DFT results

Q: What does WC give for hexagonal MnBi [No. 194]?
A: The density of states within about 0.2 eV of the Fermi level is 0.511 states/eV per atom, the spin polarisation near the Fermi level is 3.61 % and the largest spin moment on one atom is 3.418 μB.
Measurements on MnBi (P63/mmc) find an ordered moment of 3.5 μB (single crystal, for Mn, 300 K, single-crystal neutron diffraction).